DFT results

Compound, Space group, System, Theory, Remark, Result, experiment
cerium hexaboride, Pm-3m, -, revPBE, -, cell volume per atom 10.1 Å^3/atom, "volume = 10.16 Å³/atom (338 K, diffraction)"
silver indium ditelluride, I-42d, -, B3LYP, -, cell volume per atom 36.2 Å^3/atom, volume = 33.02 Å³/atom (diffraction)
CsNbB2O6, Pmn21, at the r2SCAN geometry, evGW0, -, computed lowest direct bandgap 6.52 eV, -
fluorite-type CoSi2, Fm-3m, -, OFR2, -, longitudinal sound speed cl 7.66 km/s; transverse sound velocity 3.86 km/s; ΘD 552 K, Debye temperature = 510 K
manganese selenophosphate, R-3, -, optB86b-vdW, -, cell volume per atom 23.0 Å^3/atom, -
Er, P63/mmc, -, OFR2, 4f moments left out, net spin moment 0.00 μ_B/atom, saturation moment per atom = 9 μB (observed saturation moment)
cesium manganese tribromide, P63/mmc, -, MS2, -, site-resolved spin magnetic moment of Mn 4.44 Bohr magnetons, "ordered moment = 3.5 μB (CsNiCl3 type, for Mn, 4.5 K)"
dithallium dicadmium sulfate, P213, -, r²SCAN+rVV10, -, second-order elastic constant C33 71.5 GPa; second-order elastic constant C44 21.9 GPa; second-order elastic constant C66 21.9 GPa, "C44 = 19.5 GPa (I (cubic), single crystal, Brillouin scattering)"
La3Ni, Pnma, -, r²SCAN+D3, -, net spin moment 0.00 μ_B/atom, -
chalcopyrite AgFeSe2, I-42d, -, DFT (PBEsol), -, heat of formation -0.10 eV/atom, -
orthorhombic aluminium tungstate, -, -, BLYP, the highest polar mode's, TO phonon frequency at Γ 997 cm^-1, -
monoclinic tungsten(IV) oxide, -, -, B3LYP, -, net spin moment 0.00 μ_B/atom, -
double perovskite Ca2InNbO6, -, -, DFT (PBEsol), -, clamped-ion dielectric permittivity ε(∞) 4.83, -
m-gallium(II) telluride, -, -, r²SCAN0, "of the electrons alone, at long wavelengths", refractive index (RI) 2.64; birefringence 0.521, -
sulvanite Cu3VS4, -, -, HSE06 hybrid DFT, -, computed energy gap 2.05 eV, "band gap = 1.55 eV (powder, optical spectroscopy)"
zirconium tungstate, P213, -, SCAN, -, G_iso 31.9 GPa; polycrystalline elastic modulus E 86.5 GPa; isotropic Poisson's ratio 0.356; second-order elastic constant C11 152 GPa; second-order elastic constant C12 74.0 GPa; second-order elastic constant C13 74.0 GPa, "C11 = 127.6 GPa (alpha, cubic, single crystal, 300 K, pulse-echo ultrasound), C12 = 75.5 GPa (0 K, resonant ultrasound)"
magnesite (magnesium carbonate), R-3c, -, HSE06+D3, -, computed energy gap 7.23 eV, -
sodium bromate, P213, -, vdW-DF-cx, -, cell volume per atom 15.2 Å^3/atom, volume = 15.09 Å³/atom (diffraction)
rock-salt NaF, Fm-3m, -, r2SCAN meta-GGA, -, computed energy gap 7.28 eV, "band gap = 12.0 eV (rock-salt, approximate)"
Na3Sn2ClF6, R-3c, -, r2SCAN meta-GGA, -, heat of formation -2.57 eV/atom, -
olivine-type cadmium orthogermanate, -, -, HSE06 hybrid DFT, -, a-axis lattice constant 11.237 Å; b lattice parameter 6.600 Å; c lattice constant 5.215 Å, "a = 11.12, b = 6.57, c = 5.19 Å (diffraction, on the paper's own axes)"
Cd2SnO4, Pbam, on the r2SCAN structure, HSE06 with spin-orbit coupling, -, computed energy gap 2.05 eV, -
lanthanum oxytelluride, I4/mmm, -, HSE06+D3, -, a-axis lattice constant 4.066 Å; c lattice constant 12.846 Å, "a = 4.119, c = 13.085 Å (powder X-ray diffraction)"
tetragonal CsPb2Br5, -, -, HSE06 hybrid DFT, -, cell volume per atom 36.5 Å^3/atom, -
SmRh2, Fd-3m, -, DFT-LDA, -, cell volume per atom 17.1 Å^3/atom, volume = 17.86 Å³/atom (diffraction)
KAg2PS4, I-42m, at the r2SCAN geometry, mBJ, -, computed lowest direct bandgap 2.45 eV, -
LiInS2, Pna21, on the r2SCAN structure, HISS, -, computed energy gap 3.81 eV, band gap = 3.57 eV (orthorhombic)
cesium dysprosium zinc telluride CsDyZnTe3, Cmcm, -, B3LYP, -, cell volume per atom 39.6 Å^3/atom, "volume = 35.46 Å³/atom (153 K, diffraction)"
FeI2, P-3m1, -, HSE06 hybrid DFT, -, heat of formation -0.64 eV/atom, formation enthalpy = -0.4021 eV/atom (298 K)
PbVO2(SeO3)F, Pbca, at the r2SCAN geometry, HSE06 with spin-orbit coupling, -, computed lowest direct bandgap 4.00 eV, -
o-terbium manganite, -, -, RPBE, the highest of several in any direction, wavenumber of the LO mode at the zone centre 638 cm^-1, -
zinc blende gallium(III) phosphide, -, -, r2SCAN meta-GGA, -, cell volume per atom 20.3 Å^3/atom, volume = 20.24 Å³/atom (diffraction)